{"compound": "Mg2ZnO3", "space_group": "C2/m", "system": "biaxial ε∥ = -2%, (001) plane", "method": "PBEsol", "remark": "doubtful", "maximum distance from Zn to its first-shell neighbors [Å]": 2.171}
{"compound": "Cu2NiAl", "space_group": "Fm-3m", "system": "6 GPa", "method": "PBEsol", "unit-cell parameter a [Å]": 5.647, "volumetric mass density [g/cc]": 7.846, "average distance from each atom to its closest neighbor [Å]": 2.445, "average of the 8 shortest interatomic distances from the Cu site [Å]": 2.445}
{"compound": "CaMn2Sb2", "space_group": "P-3m1", "method": "PET-OMat-S (machine-learned potential)", "average volume per atom [Å^3/atom]": 26.7}
{"compound": "ScPb2SbO6", "space_group": "P4/mmm", "system": "[110] axis strained by -3%, remaining dimensions unchanged", "method": "optB88-vdW", "hole effective mass (harmonic mean over directions) [mₑ]": 0.520}
{"compound": "Pb3Si5Ge8", "space_group": "Pmm2", "method": "PW91", "formation energy [eV/atom]": 0.18}
{"compound": "Hf2TiCN2", "space_group": "Imm2", "system": "biaxial ε∥ = +2.25%, (001) plane", "method": "r2SCAN", "maximum distance from N to its first-shell neighbors [Å]": 2.296, "ε⊥ (normal to the (001) plane) [%]": -1.150}
{"compound": "GaAlSb2", "space_group": "Pmc21", "system": "+1.8% [100]/[010] shear strain", "method": "HSE06@PBE", "computed minimum direct energy gap [eV]": 0.916}
{"compound": "fluorite CdF2", "space_group": "Fm-3m", "system": "at 4.5 GPa", "method": "PET-MAD-S 1.6 (machine-learned potential)", "average volume per atom [Å^3/atom]": 12.5, "measured": "CdF2 (Fm-3m) at ambient pressure: volume = 13.03 Å³/atom (diffraction)"}
{"compound": "ScAlCO", "space_group": "P63mc", "method": "PBEsol", "wavenumber of the lowest-lying optical phonon at the Brillouin zone centre (negative if imaginary) [cm-1]": 121.6}
{"compound": "CdZn4O5", "space_group": "I-4m2", "method": "r2SCAN", "volumetric mass density [g/cc]": 5.945, "average distance from each atom to its closest neighbor [Å]": 2.000, "unit-cell parameter a [Å]": 3.280, "unit cell dimension c [Å]": 23.56, "average of the 4 shortest interatomic distances from the Cd site [Å]": 2.192}
{"compound": "YMg3Si2", "space_group": "P6/mmm", "system": "at 1.5 GPa", "method": "PBEsol", "average volume per atom [Å^3/atom]": 19.7}
{"compound": "AgCuF4", "space_group": "P21/c", "method": "PET-OMat-S+D3(BJ) (machine-learned potential)", "average volume per atom [Å^3/atom]": 13.0}
{"compound": "MoSSe", "space_group": "P-6m2", "system": "+0.5% uniaxial deformation along [0001]", "method": "SevenNet-l3i5+D3(BJ) (machine-learned potential)", "average volume per atom [Å^3/atom]": 18.6}
{"compound": "Mn2SSe", "space_group": "R-3m", "system": "(0001) biaxial strain, ε∥ = +4.5%, ε⊥ = 0", "method": "PBEsol", "net magnetization [μB/atom]": 0.00}
{"compound": "Al2PAs", "space_group": "R3m", "system": "+2.4% biaxial strain in the (0001) plane, other dimensions held", "method": "GW (G₀W₀@PBE)", "computed band gap [eV]": 2.14}
{"compound": "tantalum(V) oxide", "space_group": "Cmmm", "system": "biaxial ε∥ = -0.5%, (100) plane", "method": "r2SCAN", "maximum distance from O to its first-shell neighbors [Å]": 2.198, "ε⊥ (normal to the (100) plane) [%]": 0.347}